Compound & Symmetry & Case & experiment & Theory & Remark & Ionization energy [eV] \\
\hline
orthorhombic RbHS & Cmcm, #63 & (100) slab, film thickness 12.2 Å & - & BLYP & - & 4.10 \\
tetragonal zirconium lead oxide ZrPbO4 & I41md, #109 & (110) slab, film thickness 9.8 Å & - & HSE06 & - & 8.60 \\
trigonal Cd2SnS2Se & P3m1, #156 & (11-20) slab, film thickness 4.0 Å & - & r2SCAN+D3(BJ) & - & 5.81 \\
orthorhombic CuSbTe & Pnma, #62 & (100) slab, film thickness 12.8 Å & - & LDA & - & 4.32 \\
tetragonal copper indium aluminum telluride Cu2InAlTe4 & I-42m, #121 & (100) slab, film thickness 6.1 Å & - & HISS & - & 5.43 \\
orthorhombic silver indium telluride AgInTe2 & Pna21, #33 & (010) slab, film thickness 9.1 Å & - & PBEsol & - & 5.21 \\
orthorhombic lithium ruthenium tin oxide Li2RuSnO6 & Pnn2, #34 & (100) slab, film thickness 4.9 Å & - & r²SCAN & - & 6.13 \\
Ga2Ge2O7 & C2/m & (010) surface, 4.3 Å film & - & HSE12 & - & 8.03 \\
tetragonal In2AlPAs2 & I-4m2, #119 & (100) slab, film thickness 8.3 Å & - & LDA & - & 5.29 \\
orthorhombic cadmium telluride CdTe & Pmmn, #59 & (100) slab, film thickness 11.5 Å & CdTe (phase not stated): ionisation energy 5.78 eV (p-type, quoted as hole affinity) & N12 & - & 5.15 \\
monoclinic rubidium silver chloride Rb2AgCl7 & C2/m, #12 & (010) slab, film thickness 13.7 Å & - & HSE06 & - & 7.72 \\
orthorhombic copper tin sulfide Cu2SnS3 & Fdd2, #43 & (010) slab, film thickness 11.4 Å & Cu2SnS3 (Cc): ionisation energy 5.18 eV (powder, photoemission yield spectroscopy) & r²SCAN & - & 5.01 \\
orthorhombic SiS & Cmc21, #36 & 2D form, 2L & - & HISS & doubtful: this k-mesh is coarse for a metal & 5.76 \\
tetragonal Ga4GeSb2Te & I-42m, #121 & (100) slab, film thickness 15.1 Å & - & HSE06 & - & 4.52 \\
monoclinic manganese tin selenide MnSnSe4 & P2/m, #10 & 2D form, layer count 1 & - & HSE06 & - & 5.97 \\
orthorhombic silver tin selenide Ag2SnSe3 & Fdd2, #43 & (010) slab, film thickness 12.8 Å & - & r²SCAN & - & 5.44 \\
ZrS2 & Fd-3m & (001) surface, 12.9 Å film & ZrS2 (P-3m1): ionisation energy 6.9 eV (single crystal, (001) face, photoemission threshold) & LDA & - & 6.05 \\
tetragonal Sr5Se4Te & I4/m, #87 & (001) slab, film thickness 12.6 Å & - & PBEsol & - & 4.56 \\
monoclinic RuSeTe & P21/c, #14 & (100) slab, film thickness 12.3 Å & - & optB86b-vdW & - & 4.80 \\
monoclinic rubidium potassium bismuth oxide RbKBi2O4 & C2, #5 & (100) slab, film thickness 13.1 Å & - & r²SCAN & - & 5.20 \\
hexagonal BaCuBi intermetallic & P-6m2, #187 & (11-20) slab, film thickness 11.6 Å & - & v2-sregTM & - & 3.29 \\
monoclinic aluminum bismuth selenide AlBiSe & P21/m, #11 & 2D form, layer count 1 & - & GAM & - & 4.14 \\
orthorhombic RbInPo & Cmcm, #63 & (001) slab, film thickness 13.8 Å & - & HSE06 & - & 3.51 \\
CdZn2Se3 & P3m1 & (11-20) surface, 8.2 Å film & - & PBE0@PBE & - & 6.75 \\